Computed values

| crystal | symmetry | system | theory | remark | net spin moment [μB/atom] | observed |
|---|---|---|---|---|---|---|
| perovskite CrO₃Y | - | -2% equibiaxial strain in (100) | DFT-r2SCAN | not the ground state | 0.6 | - |
| As₄K₂Ni₃Si | C222 | - | DFT-PBE | - | 0.0 | - |
| CrSSe | - | 2D form, at the lattice parameters of VSSe | MS2 | - | 0.8 | - |
| MnMoO₄ | Cmmm | - | rVV10 | - | 0.7 | - |
| Bi₂FeO₆Sc | R3 | under +2.25% shear between [11-20] and [0001] | DFT-PBEsol | not the ground state | 0.5 | - |
| FeMnNiPt | Pmm2 | -1% equibiaxial strain in (001) | DFT-PBE | - | 0.0 | - |
| Co₂FeNi₂ | I4/mmm | - | RPBE | - | 1.5 | - |
| Cr₂O₄Zn | Fd-3m | +2.4% equibiaxial strain in (001), other strain components zero | optB86b-vdW+U | not the ground state | 0.9 | - |
| CaO₈Rh₃Sr | R3m | - | DFT-PBEsol | - | 0.0 | - |
| CCrNTi | Cm | - | DFT-r2SCAN | - | 0.0 | - |
| ScYTi2O6 | R32 | at 4.5 GPa | DFT (LDA) | - | 0.1 | - |
| KNaNiF4 | Fmm2 | - | PBE+U | - | 0.0 | - |
| L12 FePd₃ | Pm-3m | +0.8% equibiaxial strain in (110) | DFT-PBEsol | - | 1.1 | unstrained FePd3 (Pm-3m): net moment 1.1 μB/atom (reduced to 0 K, by magnetic induction measurements) |
| FeIn₂MnO₆ | P-6m2 | - | DFT-PBEsol | - | 0.9 | - |
| Co3Cu | I4/mmm | - | DFT-PBEsol | - | 1.3 | - |
| B₂Ir₃Nd | P6/mmm | - | DFT-PBEsol | - | 0.6 | - |